First-principles data

When AlIn$_{2}$N$_{4}$Y in #6 is calculated with HSE06@PBE, the theoretical direct band gap is 1.986 eV. We ran DFT (r2SCAN) on Pb2ZrTiO6 in P4/mmm and found that its theoretical direct band gap is 2.707 eV. We ran DFT (PBE) on Ti3SnC4 in P-43m and found that its theoretical direct band gap is 1.385 eV. We ran hybrid DFT (HSE06) on Ba$_{2}$O$_{6}$SnTi in #225 and found that its theoretical direct band gap is 4.273 eV. We ran DFT (PBE) on Li$_{2}$O$_{6}$PTa in #148 and found that its theoretical direct band gap is 3.893 eV. We ran HSEsol on Al$_{3}$As$_{5}$GaIn in #160 and found that its theoretical direct band gap is 1.035 eV. Experimentally, In0.5Ga1.5O3 (alloy, monoclinic beta-Ga2O3 type (dominant), C2/m) has a band gap of 4.55 eV (film). When InGa3O6 in Cm (-3% biaxial strain in the (010) plane) is calculated with DFT-LDA, the theoretical direct band gap is 1.649 eV. We ran DFT-LDA on W3MoTe8 in P-6m2 (+1.5% biaxial strain in the (0001) plane) and found that its theoretical direct band gap is 0.785 eV. In experiments on AlH3 (R-3c), the optical gap is 3.72 eV (powder, UV-vis diffuse reflectance absorption edge). When aluminum hydride in #167 is calculated with r2SCANh, the theoretical direct band gap is 3.527 eV. When ZnSiN2 in P3m1 (+1.2% biaxial strain in the (0001) plane) is calculated with GW (G0W0 from PBE), the theoretical direct band gap is 1.639 eV. We ran DFT (PBE) on HfO$_{6}$Pb$_{2}$Zr in #25 (fixed Pb$_{2}$ZrTiO$_{6}$ cell) and found that its theoretical direct band gap is 2.822 eV. We ran DFT (PBEsol) on ClCu$_{4}$I$_{3}$ in #8 (at a pressure of 2 GPa) and found that its theoretical direct band gap is 0.808 eV. We ran hybrid DFT (HSE06) on BaO$_{9}$Sr$_{2}$Zr$_{3}$ in #164 and found that its theoretical direct band gap is 5.039 eV. We ran DFT (PBEsol) on marcasite-type osmium diphosphide (ε_[100] = -1%, uniaxial) and found that its theoretical direct band gap is 1.097 eV. When GeHfO$_{7}$Sc$_{2}$ in #8 (+2% equibiaxial strain in (001)) is calculated with B3LYP, the theoretical direct band gap is 6.615 eV. We ran hybrid DFT (HSE06) on MgO$_{6}$Sr$_{2}$Te in #225 (fixed MgBa$_{2}$TeO$_{6}$ cell) and found that its theoretical direct band gap is 3.800 eV. We ran hybrid DFT (HSE06) on HgP$_{4}$ in #14 and found that its theoretical direct band gap is 1.296 eV. When Na$_{2}$H$_{3}$CO$_{4}$F in #11 (+2% equibiaxial strain in (010)) is calculated with HSE06@PBE, the theoretical direct band gap is 7.066 eV. We ran hybrid DFT (HSE06) on CdPbSeTe in #160 (at a pressure of 2 GPa) and found that its theoretical direct band gap is 1.273 eV. When AlAsInP in #156 (fixed InGaPAs cell) is calculated with DFT (PBE), the theoretical direct band gap is 0.980 eV. We ran SCAN on Ga5P2As2Sb in Imm2 and found that its theoretical direct band gap is 0.661 eV. We ran HSEsol on CsCu2I3 in Cmcm and found that its theoretical direct band gap is 3.334 eV. We ran hybrid DFT (HSE06) on AuI$_{4}$Tl in #14 (+1.5% equibiaxial strain in (001)) and found that its theoretical direct band gap is 0.799 eV. We ran GW (G0W0 from PBEsol) on Cl$_{2}$NbS$_{2}$ in #12 (ε_[001] = -1.2%, uniaxial) and found that its theoretical direct band gap is 2.433 eV.